Simulation summary

## SrNi2Zn3 (Cmcm)
vdW-DF2 results
density of states within about 0.4 eV of the Fermi level: 0.516 states/eV per atom

## TiAgIn (C2/m), (100) slab, 21.4-Å-thick slab
DFT (r2SCAN) results
work function: 4.09 eV

## C54-TiSi2
DFT (r2SCAN) results
lattice constant a: 4.781 Å
lattice constant b: 8.232 Å
lattice constant c: 8.516 Å
density: 4.123 g/cm³
mean distance to the nearest neighbour: 2.528 Å
shortest distance between two atoms: 2.519 Å
lab value: a = 4.8, b = 8.268, c = 8.552 Å (diffraction, on the paper's own axes), density 3.9 g/cm³ (orthorhombic)

## LaPt4Zn2Al (R-3m), (10-10) surface, 6.2 Å film
vdW-DF3-opt2 results
work function: 4.33 eV

## Mg2PdAu6 (C2/m), (010) slab, 7.9-Å-thick slab
r²SCAN+SOC results
work function: 4.47 eV

## Ti2ZnO (Cmcm), (001) surface, 8.2 Å film
v2-sregTM results
work function: 3.76 eV

## PtNiZn3 (C2/c), (110) slab, 8.2-Å-thick slab
HSE12 results
work function: 4.36 eV

## HMnNiO3 (Cmc2_1), neutral point defect Li_i, calculated in a cell of 24 atoms
r²SCAN0 results
theoretical widest gap near the Fermi level: 1.327 eV
net spin moment of the cell: 0.997 μB
largest spin moment on one atom: 4.490 μB

## Nb3Te4 (P6_3/m), point defect Zr_Nb, 1-in-12 replacement
DFT-PBEsol results
density of states within about 0.4 eV of the Fermi level: 0.440 states/eV per atom

## In4GaAl3N8 (Pm)
DFT (r2SCAN) results
theoretical widest gap near the Fermi level: 1.328 eV
theoretical gap between filled and empty levels: 1.328 eV

## Zr3NbBi, (001)-cut slab, ≈11-Å-thick layer with the outermost Bi substituted by As, indices in the ordered crystal's lattice basis
DFT (r2SCAN) results
work function: 3.77 eV

## ZrS3 (P2_1/m)
HSE06+D3 results
volume: 21.1 Å³ per atom

## Ba2PtAl (R3m), (11-20) slab, 8.9-Å-thick slab
DFT (LDA) results
remark: doubtful: it includes the strain energy of another functional's geometry
surface energy: 0.57 J/m²

## SnTeS4 (C2/m), sheet, 2 layers
HSE12 results
electron affinity: 4.79 eV

## SnPt2S2Se4 (C2/m), neutral point defect Pt_Se (next to 3 Pt), calculated in a cell of 27 atoms
r²SCAN+rVV10 results
mean outward shift of the defect site's first shell of neighbours: -0.039 Å
largest shift of a host atom: 0.065 Å

## CsRbAuP (Ama2), (010) slab, 19.0-Å-thick slab
DFT (r2SCAN) results
work function: 1.94 eV